At the DFT-PBE level, ordered NbAs0.5P0.5 (Imm2) (remark: doubtful) shows a density of states within about 0.2 eV of the Fermi energy of 0.172 states/eV per atom and a Fermi velocity averaged over the Fermi surface of 3.122 10⁵ m/s. At the rev-vdW-DF2 level, bcc molybdenum shows a density of states within about 0.2 eV of the Fermi energy of 0.639 states/eV per atom and a Fermi velocity averaged over the Fermi surface of 7.993 10⁵ m/s. At the DFT-PBE level, stannite copper manganese tin sulfide (I-42m) (+0.75% uniaxial strain along [100]) shows a density of states within about 0.2 eV of the Fermi energy of 0.120 states/eV per atom, a spin polarization ratio near the Fermi energy of 18.22 %, a largest local spin magnetic moment μ_spin of 3.953 Bohr magnetons and a strain energy of 0.157 meV atom⁻¹. Measurements on unstrained Cu2MnSnS4 (I-42m) find an ordered moment of 4.28 μB (single crystal, for Mn, 2 K, single-crystal neutron diffraction). At the DFT (LDA) level, Cu1 O2 Sn1 (P4mm) shows a density of states within about 0.2 eV of the Fermi energy of 0.487 states/eV per atom and a Fermi velocity averaged over the Fermi surface of 3.032 10⁵ m/s. At the DFT (LDA) level, ordered Ta0.5Nb0.5C (P-6m2) shows a density of states within about 0.2 eV of the Fermi energy of 0.415 states/eV per atom and a Fermi velocity averaged over the Fermi surface of 6.390 10⁵ m/s. At the DFT-PBEsol level, CuZr (Pm-3m) shows a density of states within about 0.2 eV of the Fermi energy of 1.319 states/eV per atom, a Fermi velocity averaged over the Fermi surface of 3.099 10⁵ m/s and a spin polarization ratio near the Fermi energy of -3.99 %. At the RPBE level, Co2 Rh1 Ru1 (R-3m) shows a density of states within about 0.2 eV of the Fermi energy of 1.382 states/eV per atom, a Fermi velocity averaged over the Fermi surface of 3.457 10⁵ m/s, a spin polarization ratio near the Fermi energy of -18.51 % and a largest local spin magnetic moment μ_spin of 1.405 Bohr magnetons. At the rSCAN level, Nb1 O2 Se1 Sr1 (P4/mmm) (on the lattice of SrNbO2S) shows a density of states within about 0.2 eV of the Fermi energy of 0.256 states/eV per atom.